Calculated properties

Crystal, Symmetry, System, Theory, Remark, Calculated smallest valence-to-conduction band separation at the same k-point [eV], measured
Hg₂SO₄, P2/c, -, hybrid DFT (HSE06), -, 4.25, -
CdI2-type ZrSe₂, -, structure from r2SCAN with the rVV10 vdW correction, GLLB-SC, -, 1.88, smallest direct gap 1.61 eV
NiSO₄, Cmcm, -, r²SCAN0, -, 7.18, -
α-Cd3P2, P42/nmc, -, r²SCAN0, -, 1.56, band gap 0.55 eV (bulk)
MoF₅, C2/m, -, B3LYP, it relaxed far from the starting structure, 2.81, -
yttrium gallium garnet (Ga₅Y₃O₁₂), -, structure relaxed at the r²SCAN level, r²SCAN0, -, 6.50, "optical gap 5.5 eV (295 K, absorption onset)"
rock-salt ScN, -, -, HSEsol, -, 1.88, smallest direct gap 2.1 eV (rock-salt)
YbKSiS₄, P2₁, -, r²SCANh, -, 1.17, -